orthorhombic Hf2ZrTiN4Br4 (Fmm2) was studied in PBE+D3(BJ), where its bulk modulus equals 42 GPa.
The Zr_Hf defect in cubic Hf4Co7Ge6 (Im-3m) (x_Zr = 25%) was studied in DFT-PBE, where its density of states within about 0.4 eV of the Fermi level equals 0.505 states/eV per atom.
A neutral Ru vacancy in RuNiAl2 (P4/mmm) (32-atom cell) was studied in DFT-PBEsol, where its mean outward shift of the defect site's first shell of neighbours equals -0.021 Å and its largest shift of a host atom equals 0.049 Å.
A sheet of orthorhombic TlI (Cmcm) (thickness of 3 layers) was studied in rev-vdW-DF2, where its electron affinity equals 3.11 eV. Experiment gives TlI (Cmcm) an electron affinity of 3 eV.
Within DFT-PBEsol, the (11-20) rhombohedral LaYSb2 surface (R-3m) (d_slab = 9.0 Å) (remark: doubtful: it includes the strain energy of another functional's geometry) is found to have a surface energy of 1.12 J/m².
The (110) surface of SnP (I4mm) (10.8 Å film) was studied in WC (remark: doubtful: it includes the strain energy of another functional's geometry), where its surface energy equals 0.59 J/m².
fcc Ag was studied in SCC-DFTB (tight binding), where its volume equals 19.3 Å³ per atom. Experiment gives Ag (Fm-3m) a volume of 17.06 Å³/atom (diffraction).
Within DFT-PBE, the (010) monoclinic GaAlSb2 surface (Cm) (d_slab = 11.2 Å) is found to have a density of states within about 0.2 eV of the Fermi level of 0.307 states/eV per atom.
A sheet of monoclinic FePS3 (C2/m) (1-layer slab) was studied in DFT (LDA), where its net magnetic moment equals 0.75 μB per atom.
Within DFT-PBEsol, the Ta_Pb defect (site 2 of 2) in rhombohedral LiBiPb2O6 (R3) (1 out of 6) is found to have a lattice constant a of 5.726 Å, a lattice constant c of 14.76 Å, a mean distance from the doped site to its 6 nearest neighbours of 2.014 Å and a change in volume per atom of -0.003 %.
Within r²SCAN0, a neutral As vacancy (site 2 of 2) in Al2PAs (P3m1) (32-atom cell) (remark: doubtful) is found to have a calculated widest gap near the Fermi level of 0.858 eV, a net spin moment of the cell of 0.500 μB and a largest spin moment on one atom of 0.050 μB.
Sn2GeCSi4O16 (C2) was studied in HSE06@PBE, where its calculated band gap equals 4.98 eV.
Within SevenNet-l3i5 (machine-learned potential), In3AlP4 (I-42m) is found to have a volume of 25.1 Å³ per atom.
Within SevenNet-l3i5 (machine-learned potential), the (11-20) ferroelectric LiNbO3 surface (R3c) (d_slab = 5.2 Å) is found to have a surface energy of 0.75 J/m².
monoclinic Pt4GeSi3 (Pm) was studied in LAK, where its density of states within about 0.4 eV of the Fermi level equals 0.223 states/eV per atom.
Within DFT-PBEsol, the (100) orthorhombic NiGe surface (d_slab = 10.8 Å) (remark: doubtful: it includes the strain energy of another functional's geometry) is found to have a surface energy of 2.02 J/m².